DFT results

formula & space group & system & theory & remark & electron affinity [eV] & experimental value \\
\hline
Mg3SeTe2 & P63mc & (10-10) surface, 7.8 Å film & HSE06@PBE & - & 3.20 & - \\
InSc$_{5}$N$_{6}$ (100) & C2/m & 9.5 Å thin film & DFT-PBEsol & - & 3.01 & - \\
ordered GaTe$_{0.5}$Se$_{0.5}$ & Cm & 2D sheet, 1 monolayer & DFT (LDA) & doubtful & 3.85 & - \\
ilmenite cadmium metastannate (0001) & - & 20.0 Å thin film & DFT-PBEsol & - & 5.05 & - \\
AgPS$_{3}$ (010) & C2/m & 6.7 Å thin film & DFT-PBEsol & - & 3.92 & - \\
Ga$_{3}$PAsSb (11$\bar{2}$0) & P3m1 & 4.1 Å thin film & HSEsol & - & 3.57 & - \\
trilithium nitride (10$\bar{1}$0) & P6/mmm & 12.5 Å thin film & HSE06@PBE & - & 1.76 & - \\
zinc-blende gallium monophosphide (110) & - & 7.8 Å thin film & DFT-PBE & - & 4.08 & electron affinity = 3.74 eV ((110) face, photoemission ionisation energy less the band gap) \\
BeSiP$_{2}$ (11$\bar{2}$0) & R3m & 7.2 Å thin film & DFT-PBEsol & - & 5.05 & - \\
AlGa$_{2}$As$_{3}$ (010) & Imm2 & 12.2 Å thin film & DFT (LDA) & - & 4.40 & - \\
diamond cubic Si & Fd-3m & (110) surface, 7.7 Å film, hydrogen-capped & vdW-DF-cx & - & 3.62 & - \\
MgCd2HgSe4 & Cm & (010) surface, 10.7 Å film & DFT-PBEsol & - & 4.47 & - \\
orthorhombic germanium(II) selenide & - & 2D sheet, 1 monolayer & HSE03 & - & 3.27 & GeSe (Pnma): electron affinity = 4.27 eV (ionisation energy less the band gap) \\
alpha-divanadium pentoxide (010) & - & 5.8 Å thin film & DFT (LDA) & - & 5.49 & V2O5 (Pmmn): electron affinity = 6.46 eV \\
ordered BiSbSe$_{0.5}$TeS$_{1.5}$ & - & Si substitutional on Sb (3-fold site) in a sheet, 25% Si doping & DFT-PBE & - & 4.91 & - \\
Al2CTe & R3m & (11-20) surface, 9.0 Å film & DFT-PBE & - & 3.95 & - \\
ordered In$_{0.5}$Ga$_{0.5}$S & R3m & 2D sheet, 2 ML & PBE+D3(BJ) & doubtful & 4.84 & - \\
Ga4TeSeS2 & - & sheet & MS2 & doubtful & 3.87 & - \\
Ga3P2As & Imm2 & (010) surface, 17.5 Å film & PBE+SOC & - & 4.22 & - \\
zinc-blende Sn$_{0.5}$Ge$_{0.5}$ (110) & - & H-capped slab of thickness 4.4 Å & DFT-PBEsol & - & 3.53 & - \\
ordered Mg$_{0.5}$Zn$_{0.5}$O & - & film with its surfaces parallel to the (010) planes, t$_{film}$ ≈ 11 Å, surface ∥ parent {10-10}_hex, Sn replacing the outermost Mg & HSE06@PBE & - & 3.15 & - \\
ordered Hg$_{0.5}$Zn$_{0.5}$Se$_{0.5}$Te$_{0.5}$ (11$\bar{2}$0) & P3m1 & 8.5 Å thin film & DFT-r2SCAN & - & 3.96 & - \\
GaS & R-3m & sheet, 1 layer & HSE06@PBE & - & 3.23 & - \\
corundum-type diindium trioxide (0001) & R$\bar{3}$c & 4.9 Å thin film & HSE06@PBE & - & 4.08 & In2O3 (Ia-3): electron affinity = 4.45 eV \\
monoclinic disilver carbonate (001) & - & 5.0 Å thin film & DFT-PBE & - & 4.31 & - \\
zinc-blende SnC & F-43m & (110) surface, 8.9 Å film, hydrogen-capped & PBE+D3(BJ) & - & 2.69 & - \\
BiSbSeTe$_{2}$ & C2/m & 2D sheet, 1 monolayer & DFT (LDA) & - & 4.61 & - \\
GeSi$_{2}$N$_{4}$ (010) & P2$_{1}$/m & 5.9 Å thin film & DFT-PBEsol & - & 4.64 & - \\
gallium mononitride & - & film with its surfaces parallel to the (10$\bar{1}$0) planes, with a thickness of about 8 Å & DFT-PBEsol & - & 4.10 & - \\
BiSb$_{3}$Te$_{6}$ & Cm & 2D sheet, 1 monolayer & PBE+D3(BJ) & - & 3.95 & - \\
Mo$_{2}$WS$_{6}$ & Cm & 2D sheet, 1 monolayer & DFT-PBE & - & 4.04 & - \\
cubic SrF2 & Fm-3m & (111) surface, 6.7 Å film & HSEsol & - & 1.11 & - \\